{"formula": "C11H13ClN2O", "sg": "P-1", "xc": "r²SCAN+rVV10 shifted to the HSE06 gap", "onset of direct absorption at 1 per μm [eV]": 4.12, "calculated onset above band gap [eV]": 0.15, "onset of direct absorption at 10 per μm [eV]": 4.21, "direct absorption at 589 nm [per μm]": 0.00, "efficiency of an ideal solar cell 0.5 μm thick by direct absorption [%]": 0.0}
{"formula": "PdPtZn", "sg": "Pm", "xc": "r2SCAN meta-GGA", "shear modulus [GPa]": 64.7, "Young's modulus [GPa]": 175, "Poisson ratio": 0.35, "density [g/cm³]": 14.1, "hydrostatic bulk modulus [GPa]": 195, "universal anisotropy index": 0.75}
{"formula": "Cs4Au3Tl", "sg": "Pmm2", "xc": "r2SCAN meta-GGA", "interband ε2 (3 eV)": 4.2, "interband ε2 (5 eV)": 3.4}
{"formula": "SrTcO3", "sg": "Imma", "xc": "r2SCAN meta-GGA", "Neel temperature [K]": 814, "mean field temperature [K]": 1080, "Curie Weiss temperature [K]": -968, "magnon bandwidth [meV]": 225, "fastest magnon speed [km/s]": 81, "measured": "SrTcO3 (Pm-3m): Néel temperature = 1023 K"}
{"formula": "ScNiP2", "sg": "P4/nmm", "xc": "r2SCAN meta-GGA", "states at the Fermi level [per eV per atom]": 0.63}
{"formula": "BaGa2O(BO3)2", "sg": "R32", "xc": "r2SCAN meta-GGA", "electron mass (in the ab plane) [m_e]": 0.57, "electron mass (along c) [m_e]": 0.58}
{"formula": "half-Heusler HfIrAs", "xc": "r2SCAN meta-GGA", "shear modulus [GPa]": 65.7, "Young's modulus [GPa]": 175, "Poisson ratio": 0.33, "density [g/cm³]": 13.1, "hydrostatic bulk modulus [GPa]": 175, "universal anisotropy index": 0.17}
{"formula": "ordered Mg0.5Zn0.5Zr", "sg": "P4mm", "xc": "r2SCAN meta-GGA", "wavelength (dip in reflectance) [nm]": 480, "reflectance (dip in reflectance) [%]": 54}
{"formula": "K2NaNpCl6", "sg": "P21/c", "xc": "r²SCAN+U", "net moment [μB per atom]": 0.4}
{"formula": "Ba2Pt4SnSb3", "sg": "P-4m2", "case": "119Sn Mössbauer spectrum", "xc": "r2SCAN meta-GGA", "isomer shift against CaSnO3 or SnO2 (Sn) [mm/s]": 1.95, "quadrupole splitting (Sn) [mm/s]": 1.18, "field gradient Vzz (Sn) [×10²¹ V/m²]": -14.2, "field gradient's asymmetry (Sn)": 0.00}
{"formula": "Ba2Ag3AlSn4", "sg": "P-4m2", "xc": "r2SCAN meta-GGA", "resistivity times mean free path along worst axis [×10⁻¹⁶ Ω m²]": 54.8}
{"formula": "Ba2CaNi3F12", "sg": "R-3m", "xc": "r²SCAN+U", "electron density of states mass [m_e]": 7.9, "effective density of conduction states at 300 K [per cm³]": 5.6e+20, "distance to the next conduction band of its spin [eV]": 0.08, "distance to the conduction bottom of the other spin [eV]": 0.19, "hole mass [m_e]": 3.1, "hole density of states mass [m_e]": 2.9}